DFT results

Si-XII (under biaxial strain of -0.5% in the (0001) plane) was studied in spline MEAM (force field) (remark: doubtful: this method may have relaxed the cell to another structure than the given one), where its V/N equals 17 Å³ per atom. As measured, unstrained Si (Fd-3m) has a volume of 20.02 Å³/atom (diffraction).
Within DFT (r2SCAN), InGaZnO4 (R3m) (-1.5% uniaxial strain along [0001]) is found to have a V/N of 12 Å³ per atom.
Ag1 Bi1 In1 (Imm2) ([010] axis strained uniaxially by -1%) was studied in PBE+D3(BJ), where its V/N equals 24 Å³ per atom.
Within SevenNet-l3i5+D3(BJ) (machine-learned potential), O2 Ti1 (Fd-3m) is found to have a V/N of 25 Å³ per atom. Measurements on O2 Ti1 (P42/mnm) find a volume of 10.41 Å³/atom (diffraction).
S3 W1 (P4/nmm) was studied in DFT-PBEsol, where its V/N equals 29 Å³ per atom.
Sn3SiGe4 (P3m1) was studied in DFT-PBE, where its V/N equals 28 Å³ per atom.
Within PET-OMat-S (machine-learned potential), C1 Hf1 Mo2 N2 (I4/mmm) is found to have a V/N of 11 Å³ per atom.
Al3 Ga1 Sb4 (P-4m2) was studied in MACE-MPA-0 (machine-learned potential), where its V/N equals 30 Å³ per atom.
Within MS2, Hf1 N5 Nb2 Zr2 (I4mm) (under an applied pressure of 20 GPa) is found to have a V/N of 11 Å³ per atom.
Ir1 Mo1 O5 (Amm2) was studied in DFT (LDA), where its V/N equals 13 Å³ per atom.
SbGaN2 (P-4m2) was studied in SevenNet-l3i5 (machine-learned potential), where its V/N equals 15 Å³ per atom.
Within DFT-PBE, A7 Sb is found to have a V/N of 32 Å³ per atom. Measurements on it find a volume of 30.21 Å³/atom (299 K, diffraction).
O3 Pb1 Ti1 (I4/mcm) was studied in PET-OMAD-S (machine-learned potential), where its V/N equals 12 Å³ per atom. In experiments on O3 Pb1 Ti1 (P4mm), the volume is 12.62 Å³/atom (298 K, diffraction).
Ni1 O1 (R-3m) ([11-20] axis strained uniaxially by +1.5%) was studied in rigid-ion Morse (force field), where its V/N equals 9 Å³ per atom. Experiment gives unstrained Ni1 O1 (Fm-3m) a volume of 9.12 Å³/atom (diffraction).
Within GFN1-xTB (tight binding), wurtzite GaN (P63mc) (+1% biaxial strain in the (0001) plane) is found to have a V/N of 13 Å³ per atom. As measured, unstrained GaN (P63mc) has a volume of 11.52 Å³/atom (diffraction).
Within PET-OMAD-S (machine-learned potential), InGa2PBi2 (I-4m2) (-1.5% biaxial strain in the (001) plane) is found to have a V/N of 29 Å³ per atom.